Computed values

According to PBEsol, tetragonal Cu1 Zn1 (space group P4/mmm) has a volume of 12 A^3/atom. When Cu1 Zn1 (Pm-3m) is measured, the volume is 12.77 Å³/atom (diffraction).